At the DFT-PBEsol level, InAl$_3$As$_3$P (space group Pm) shows an arithmetic mean of the Voigt and Reuss shear moduli of 37.24 GPa, a Young's modulus E in the Hill approximation of 95.11 GPa, an InAl$_3$As$_4$–InAl$_3$P$_4$ mixing energy (Pmm2 endmembers as reference) of 3.421 meV per atom, a polycrystalline Poisson's ratio ν (Hill average) of 0.277, an empirically estimated Vickers hardness of 5.623 GPa and a longitudinal sound velocity v$_l$ (polycrystalline) of 5.494 km/s.
According to DFT-PBEsol, a (10$\bar{1}$1) slab of AlB2-type CrB$_2$ (space group P6/mmm) (7.7 Å film) has a surface energy σ of 1.6 J/m2.
According to DFT-PBEsol, a (100) slab of Cs$_2$RbMnO$_4$ (space group Imm2) (6.3 Å film) has a max. atomic spin moment m$_s$ of 1.425 Bohr magnetons.
According to DFT-HSE06, Rh$_2$BiPS$_2$ (space group P2$_1$) has a calculated energy band gap of 1.2 eV.
At the DFT-HSE06 level, a neutral Ta-site vacancy (v$_\text{Ta}$) in VTaO$_4$ (space group I$\bar{4}$m2) (30-atom cell, from the pure elements) (remark: doubtful: it includes the strain energy of another functional's geometry) shows a defect formation energy of 7.6 eV.
According to HSE06+D3, a sheet of BiSBr (space group P2$_1$/m) (1 layer) has an average nearest-neighbor distance of 2.770 Å, a separation of the outermost nuclei along the surface normal of 3.561 Å, a lattice constant a of 4.081 Å and a b lattice parameter of 7.213 Å.
At the DFT-r2SCAN level, Sr2SiGeH12 (space group R-3m) (remark: doubtful: the cell and its end members may not have kept one structure) shows a SrGeH$_6$–SrSiH$_6$ mixing energy (R$\bar{3}$m endmembers as reference) of 0.961 meV per atom.
According to DFT-PBEsol, a neutral Y-site vacancy (V$_\text{Y}$) (next to 4 S and 2 Te) in Y$_3$Te$_2$S$_2$ (space group P$\bar{1}$) (35-atom cell, from the pure elements) (remark: doubtful: it relaxed to a cell whose proportions differ from the given one's by over 8%) has a defect formation energy of 3.0 eV.
According to MACE-MPA-0 (machine-learned potential), substitutional Re on the Mo site (Re$_\text{Mo}$) in V$_3$W$_3$Mo (space group P$\bar{1}$) (1 in 4) has a ΔE$_{sub}$ of -0.5 eV.
At the DFT-PBEsol level, a (10$\bar{1}$0) slab of PdAgSn$_2$ (space group P$\bar{3}$m1) (10.8 Å film) shows a N(E) within ~0.2 eV of E$_F$ of 0.537 states/eV per atom.
At the DFT-HSE06 level, the (0001) surface of Sc2Pd2Sn (space group R-3m) (9.8 Å film) shows a work function φ of 3.1 eV.
According to DFT-PBEsol, a (11$\bar{2}$0) slab of CaYS$_2$ (space group P6$_3$/mmc) (3.9 Å film) has a surface energy σ of 1.0 J/m2.
According to optB86b-vdW, a (100) slab of LaNiSiN (space group P4/nmm) (3.8 Å film) has a work function φ of 3.2 eV.
According to DFT-HSE06, CsAuO (space group I4/mmm) has a volume of 28 Å^3/atom. Experiment gives it a volume of 26.54 Å³/atom (diffraction).
According to r2SCAN+SOC, the (110) surface of GeSiC (space group I41md) (14.2 Å film) has an E$_{vac}$ − E$_{CBM}$ of 5.0 eV.
According to DFT-r2SCAN, a neutral Ti-site vacancy (V$_\text{Ti}$) in Ti$_2$CSb (space group R$\bar{3}$m) (28-atom cell) has a N(E) within ~0.4 eV of E$_F$ of 0.662 states/eV per atom.
According to DFT-PBEsol, neutral antisite In on the Sr sublattice (In$_\text{Sr}$) (next to 4 Au and 12 In) in Sr$_2$AuIn$_7$ (space group P4mm) (30-atom cell) has a N(E) within ~0.4 eV of E$_F$ of 0.337 states/eV per atom.
At the DFT (LDA) level, a sheet of Al$_2$S$_2$Se (space group C2/m) (2 layers) shows a harmonic mean of the directional hole effective masses of 0.402 mₑ.
According to DFT-PBEsol, BaAuIn$_3$ (space group Fmm2) has a N(E) within ~0.4 eV of E$_F$ of 0.428 states/eV per atom.
According to r2SCAN+rVV10, a sheet of CaSn2Br6 (space group C2/m) (1 layer) has a calculated minimum vertical band gap of 3.146 eV.
At the N12 level, substitutional Sc on the Au site (Sc$_\text{Au}$) in A15 Ti$_3$Au (1 in 8) shows a N(E) within ~0.4 eV of E$_F$ of 1.286 states/eV per atom.
According to DFT-r2SCAN, a (110) slab of CaPtP (space group Pmc2$_1$) (7.7 Å film) has a surface energy σ of 1.4 J/m2.
According to PET-OMAD-S (machine-learned potential), a neutral N interstitial in Zr4Mo4CN7 (space group Pm) (32-atom cell, from the pure elements) has a defect formation energy of 0.5 eV.
According to DFT-PBEsol, Ag$_3$VSe$_4$ (space group P$\bar{4}$3m) (remark: doubtful: two programs disagree under PBEsol) has a volume of 28 Å^3/atom.
At the DFT-PBEsol level, Heusler MnCo$_2$Ge shows a lattice constant a of 5.653 Å. Measurements on MnCo2Ge (Fm-3m) find a = 5.743 Å (L21, 298 K).
At the HISS level, NbRuCo$_4$ (space group F$\bar{4}$3m) (remark: doubtful: the cells may be in different spin or electronic states, so their differences needn't come from the stated change) shows a N(E) within ~0.4 eV of E$_F$ of 0.561 states/eV per atom, an electron spin polarization in an energy window around E$_F$ of -32.29 % and a max. atomic spin moment m$_s$ of 1.972 Bohr magnetons.
According to DFT-r2SCAN, ordered Hf$_{1.5}$Zr$_{0.5}$Ni$_3$ (space group Cm) has an average distance between Zr and its 15 nearest neighbours of 2.968 Å and an average distance between Hf and its 15 nearest neighbours of 2.953 Å.
At the DFT-r2SCAN level, ordered Ta$_{0.5}$Nb$_{0.5}$Al (space group P4/mmm) shows a N(E) within ~0.4 eV of E$_F$ of 0.454 states/eV per atom.
At the AM05 level, substitutional Hf on the Nb site (Hf$_\text{Nb}$) in tetragonal perovskite KNbO$_3$ (1 in 6) (remark: doubtful: it includes the strain energy of another functional's geometry) shows a ΔE$_{sub}$ of -0.6 eV.
At the DFT-HSE06 level, a neutral Ga vacancy (site 6 of 7) in Ga7N2P3As2 (space group P1) (28-atom cell) shows a calculated electronic gap between occupied and empty levels of 0.000 eV and a max. atomic spin moment m$_s$ of 0.231 Bohr magnetons.
At the DFT-PBEsol level, Sc$_3$FeRu$_2$Si$_3$ (space group Amm2) shows an average distance between Fe and its 4 nearest neighbours of 2.424 Å.
At the r2SCAN+SOC level, a neutral Zn-site vacancy (V$_\text{Zn}$) in Mg$_3$Y$_3$IrZn$_2$ (space group P31m) (27-atom cell, from the pure elements) (remark: doubtful: it includes the strain energy of another functional's geometry) shows a defect formation energy of 1.0 eV.